Al2O2Te (I4/mmm) / DFT-r2SCAN / E_f -1.86 eV atom⁻¹
Ge₃Sc₂Se₃Te₃ (C2/m), +1.6% uniaxial strain along [001], other dimensions held / DFT-PBE / calculated band gap 0.30 eV
Yb₂SnTiO₆ (ytterbium tin titanium oxide) (P4/mmm) / DFT-r2SCAN (remark: 4f levels left out) / calculated band gap 2.25 eV
Nb-Ru compound NbRu (P6̄m2), on the lattice of NbCu / DFT-PBEsol / mean density of states in a window of roughly ±0.2 eV centred on EF 1.285 states/eV per atom / ⟨vF⟩ 4.145 10⁵ m/s
CsBiF6 (R-3), +1.8% shear strain between [1-100] and [0001] / PBEsol+D3 / E(ε) − E(0) 0.070 meV per atom / shear stress 0.037 GPa
RbCuMnN₂ (rubidium copper manganese nitride) (P4̄m2) / SevenNet-l3i5 (machine-learned potential) / V/N 16.4 A^3/atom
W4S5Se3 (Cm), +1% uniaxial strain along [001] / DFT-PBEsol / calculated band gap 0.80 eV
TaLi₂SbO₆ (R3), +3% shear strain between [0001] and [11-20] / mBJ / calculated band gap 4.28 eV
InGa4P4Sb (R3m), +1% uniaxial strain along [0001] / DFT-HSE06 / calculated band gap 0.38 eV
MgCdSn₂O₆ (magnesium cadmium tin oxide) (Pmn2₁), +1.5% biaxial strain in the (001) plane, other dimensions held / DFT-PBEsol / mean nearest-neighbour (NN) spacing 2.103 Å / smallest first-neighbour distance of oxygen 2.065 Å / maximum distance from O to its first-shell neighbors 2.453 Å
TaVSe₅ (tantalum vanadium selenide) (I4mm), at 4.5 GPa / PW91 / mean density of states in a window of roughly ±0.2 eV centred on EF 0.615 states/eV per atom / maximum site-projected spin moment 0.054 μB
YInGa₂O₆ (yttrium indium gallium oxide) (R3) / DFT-PBEsol / average electron effective mass 0.27 m_e
In2CuSn (P21/m) / PET-MAD-S 1.6 (machine-learned potential) / V/N 22.2 A^3/atom
Mn-Co-Pt-Ni compound MnCoPt₃Ni₃ (P4̄m2) / DFT-PBEsol / magnetic moment 1.13 Bohr magnetons per atom
Bi₃SbTe₆ (Pm), +1.2% uniaxial strain along [100] / r2SCAN+D3(BJ) / E(ε) − E(0) 0.792 meV per atom / axial stress under uniaxial loading (tensile positive) 0.618 GPa
alpha-PbF₂, +2.4% biaxial strain in the (001) plane / DFT-PBEsol / a-axis lattice constant 6.545 Å / b-axis length 3.950 Å / unit-cell parameter c 7.491 Å / crystallographic density Dx 8.410 g/cm³ / mean nearest-neighbour (NN) spacing 2.417 Å / smallest first-neighbour distance of fluorine 2.393 Å [experiment: PbF2 (Pnma): a = 6.427, b = 3.891, c = 7.636 Å (diffraction, on the paper's own axes); unstrained PbF2 (α, PbCl2 type, Pnma): density 8.37 g/cm³ (X-ray)]